MgGeN₂ (No. 14), (001) facet, 8.3 Å film by HSE12 -> theoretical minimum direct band gap 2.598 eV [lab value: MgGeN2 (Pna21): band gap 4.28 eV (film, optical transmittance)]
CdZnSSe (No. 115), Te replacing S, 1 in 8 by r²SCAN -> substitutional energy 0.9 eV
Ti2Ir2NiCuAl2 (P-4m2), neutral Ir-on-Ti antisite, 32-atom cell by r²SCAN -> average outward displacement of the defect's nearest neighbors 0.046 angstrom, maximum change in position of a host atom 0.152 angstrom
Zr₂TaS₆, two-dimensional crystal by mBEEF -> electron work function 5.5 eV
InAl₅As₆ (No. 1), neutral Al-on-As antisite defect (site 3 of 3), 36-atom cell, from the pure elements by AM05 (remark: doubtful: it includes the strain energy of another functional's geometry) -> formation enthalpy 3.8 eV
Sc₅Co₂Te (No. 69), Bi replacing Sc (4-fold site), 1 in 20 by r2SCAN+SOC (remark: doubtful: it includes the strain energy of another functional's geometry) -> substitutional energy -0.3 eV
Ta₈Ru (No. 139), (100) facet, 9.7 Å film by r2SCAN+SOC -> E_surf 3.1 J m⁻²
AgNiS₂ (No. 194), (112̄0) facet, 8.3 Å film by GGA-PBEsol -> electron work function 5.1 eV
MgCdIn4O8 (C2/m), neutral In vacancy (4-fold site), 28-atom cell, from the pure elements by vdW-DF-cx (remark: doubtful: it includes the strain energy of another functional's geometry) -> formation enthalpy 8.0 eV
MoNiB₂ (No. 11) by GGA-PBEsol -> Debye temperature from elastic wave velocities 722.4 K
V₅Mo (No. 164), neutral vanadium-on-Mo antisite defect, 36-atom cell by HSE -> N(E) within ~0.4 eV of E_F 1.094 states/eV per atom
CaPtAs (No. 26), (110) facet, 7.8 Å film by r²SCAN -> IP 3.5 eV
V₃Te (No. 223), I replacing Te, 1 in 8 by r²SCAN -> N(E) within ~0.4 eV of E_F 0.630 states/eV per atom
HfCo₂NiSi₅ (No. 156), neutral interstitial N, 36-atom cell, from the pure elements by HSE (remark: doubtful: it includes the strain energy of another functional's geometry) -> formation enthalpy -1.1 eV
K2HgGeI6 (R3), Cl substituting for I (next to 1 Ge), 1 in 24 by PBEsol+D3(BJ) -> theoretical maximum gap around the Fermi energy 2.024 eV, theoretical energy gap between occupied and unoccupied states 2.024 eV
La₂Cu₂O₅ (No. 55), Zn replacing Cu, 1 in 8 by HSE -> N(E) within ~0.4 eV of E_F 0.164 states/eV per atom
LaLuO3 (R-3) by r2SCAN+D3(BJ) -> theoretical VBM–CBM gap 4.4 eV [lab value: LaLuO3 (perovskite, Pnma): optical gap 5.6 eV]
Pb₇S₃SeTe₃ (No. 8), neutral Pb-on-S antisite defect (site 3 of 3), 42-atom cell, from the pure elements by DFT-LDA (remark: doubtful: it includes the strain energy of another functional's geometry) -> formation enthalpy 2.7 eV
SnTe2 (Pa-3), (110) surface, 7.9 Å film by vdW-DF3-opt2 (remark: doubtful: it includes the strain energy of another functional's geometry) -> E_surf 0.3 J m⁻²
luberoite (Pt₅Se₄) by r²SCAN -> ΔH_f -0.4 eV per atom [lab value: formation enthalpy -241.67 kJ/mol]
Ti3Bi (I4/mcm), (101) surface, 11.8 Å film by HSE -> theoretical VBM–CBM gap 0.0 eV [lab value: bulk Ti3Bi (phase not stated): band gap 0 eV (a metal, no gap)]
Ta₂WGe₃Si₃ (No. 5), neutral Si-on-Ge antisite defect (14-fold site), 27-atom cell by r²SCAN -> average outward displacement of the defect's nearest neighbors -0.017 angstrom, maximum change in position of a host atom 0.038 angstrom
TiIrRhIn (No. 119), Mo replacing Ti, 1 in 8 by HSE -> N(E) within ~0.4 eV of E_F 0.266 states/eV per atom, spin polarization P close to the Fermi level 5.20 %, maximum site-projected spin moment 0.896 μB
Sc₃RhCu₂ (No. 164) by SevenNet-l3i5 (machine-learned potential) -> lowest zone-centre optic mode frequency (negative when imaginary) 53.61 cm-1
Ta₈Mo (No. 139), (100) facet, 14.7 Å film by HSE -> theoretical VBM–CBM gap 0.0 eV
SrZnO₂ (No. 62), (010) facet, 6.6 Å film by r2SCAN+D4 -> conduction band minimum below the vacuum level 2.9 eV
Sc₂ZrNiAu₂Al₃, thin (010)-oriented layer, about 12 Å thick ({10-10} on the underlying hexagonal axes) by HSE -> electron work function 3.9 eV
AsP (No. 156) by rVV10 -> N(E) within ~0.2 eV of E_F 0.155 states/eV per atom, mean Fermi velocity ⟨v_F⟩ 5.354 10⁵ m/s
Sr₂Pt₄Si₃ (No. 119), (100) facet, 8.3 Å film by HSEsol -> theoretical VBM–CBM gap 0.0 eV
Cu3PSe4 (Pmn21), Zr substituting for Cu (site 1 of 2), 1 in 12 by r²SCAN -> unit-cell edge length a 7.764 angstrom, b lattice parameter 6.603 angstrom, length of lattice vector c 6.604 angstrom, ⟨d_NN⟩ (dopant site, 4-fold coordination) 2.573 angstrom, change in average atomic volume 3.712 %
Pd₇Ni (No. 225), Pt replacing Ni, 1 in 4 by GGA-PBEsol -> unit-cell edge length a 7.697 angstrom, ⟨d_NN⟩ (dopant site, 12-fold coordination) 2.754 angstrom, change in average atomic volume 0.818 %
K₂OsBr₆ (No. 12) by r²SCAN -> total magnetic moment per atom 0.2 μB/atom